Calculated properties

C5H5NTe3 (space group No. 2), (001) in-plane biaxial strain of +1.2%; r2SCAN+D3(BJ); distance from carbon to the furthest atom in its first coordination sphere: 1.486 Å; strain perpendicular to the (001) plane: -1.217 %
Ba4Ta2O9 (space group P63/m), at 8 GPa; r2SCAN meta-GGA; relative change in volume ΔV/V_0: -7.731 %
C2HgN2S2 (space group No. 12); r2SCAN+D3(BJ); average volume per atom: 19.3 Å3/atom [measured: volume = 20.12 Å³/atom (diffraction)]
InLa2Pt2 (space group No. 127); DFT (PBEsol); arithmetic mean of the Voigt and Reuss shear moduli: 33.24 GPa; VRH Young's modulus: 89.14 GPa; elastic stiffness coefficient c11: 122.8 GPa; elastic stiffness coefficient c12: 75.28 GPa; elastic stiffness coefficient c13: 78.52 GPa; elastic stiffness coefficient c33: 130.1 GPa